According to r2SCAN+rVV10, K4Mg2OsNbO6F6 [I4/mmm] has a largest atomic moment of 1.13 μB, a magnetisation of 0.00 T and a lead of parallel spins over the best other order of -90 meV per magnetic atom.
At the DFT (r2SCAN) level, Sc$_3$Ge [Cmcm] shows a largest atomic moment of 0.30 μB, a magnetisation of 0.00 T, a size of the spin polarisation at Fermi level of 0.00 % and a lead of parallel spins over the best other order of -27 meV per magnetic atom.
According to r2SCAN+U, Ag4Cu3F10 [Immm] has a largest atomic moment of 0.80 μB and a magnetisation of 0.00 T.
According to DFT (r2SCAN), CuFeSe$_2$ (copper iron diselenide) [P$\bar{4}$2m] has a largest atomic moment of 3.32 μB, a magnetisation of 0.00 T and a lead of parallel spins over the best other order of -396.5 meV per magnetic atom.
At the DFT (r2SCAN) level, Zr$_2$CuO$_5$ [Cmmm] shows a largest atomic moment of 0.50 μB, a magnetisation of 0.00 T and a lead of parallel spins over the best other order of -103 meV per magnetic atom.
At the DFT (r2SCAN) level, Ca5Fe6O14 [Cmc21] shows a largest atomic moment of 3.57 μB, a magnetisation of 0.00 T and a lead of parallel spins over the best other order of -238 meV per magnetic atom.
At the DFT (r2SCAN) level, Mn3Cu4Te [Amm2] shows a largest atomic moment of 3.92 μB, a magnetisation of 0.00 T, a size of the spin polarisation at Fermi level of 0.00 % and a lead of parallel spins over the best other order of -94 meV per magnetic atom.
At the r2SCAN+rVV10 level, Al$_2$Mn$_5$K$_3$Ge$_2$O$_{18}$ [P2$_1$] shows a largest atomic moment of 3.14 μB, a magnetisation of 0.00 T and a lead of parallel spins over the best other order of -37 meV per magnetic atom.
According to r2SCAN+rVV10, Co3Sn3As4 [P21/c] (remark: the magnetic order is undecided) has a largest atomic moment of 0.30 μB, a magnetisation of 0.00 T, a size of the spin polarisation at Fermi level of 0.00 % and a lead of parallel spins over the best other order of -1 meV per magnetic atom.
At the r2SCAN+U level, RbFeO$_2$ (rubidium ferrite) [Cc] shows a largest atomic moment of 3.67 μB, a magnetisation of 0.00 T and a lead of parallel spins over the best other order of -329 meV per magnetic atom. Measurements on RbFeO2 (Pbca) find an ordered moment of 3.925 μB (for Fe, neutron powder diffraction).
At the r2SCAN+rVV10 level, Nb$_3$SbS$_6$ [P$\bar{6}$m2] shows a largest atomic moment of 0.34 μB, a magnetisation of 0.00 T and a size of the spin polarisation at Fermi level of 0.00 %.
According to DFT (r2SCAN), ReSi$_2$O$_6$ [P$\bar{3}$1m] has a largest atomic moment of 1.53 μB, a magnetisation of 0.00 T and a lead of parallel spins over the best other order of -35 meV per magnetic atom.